First-principles data

monoclinic CuGaW2O8 (#3) (-3% biaxial strain in the (001) plane) was studied in DFT (PBE), where its volume equals 10.7 Å³/atom.

Within DFT (PBEsol), WMoO6 (P4mm) (-2% biaxial strain in the (001) plane) is found to have a volume of 13.7 Å³/atom.

Li2NiGaF7 (Ima2) was studied in PBE+U, where its volume equals 12.1 Å³/atom.

tetragonal distrontium rhodate (#139) was studied in PET-OMat-S (machine-learned potential), where its volume equals 14.0 Å³/atom.

hexagonal Cr4ZnSnC2 (#187) was studied in SevenNet-l3i5 (machine-learned potential), where its volume equals 12.0 Å³/atom.

Within r²SCAN+rVV10, SnGeO3 (C2/m) (-1.5% biaxial strain in the (001) plane) is found to have a volume of 13.4 Å³/atom.

Within DFT-LDA, Al2Cu (P-3m1) is found to have a volume of 13.9 Å³/atom. In experiments on Al2Cu (I4/mcm), the volume is 14.96 Å³/atom (diffraction).

Within PBE+D3(BJ), WSe3 (P4/ncc) is found to have a volume of 27.8 Å³/atom.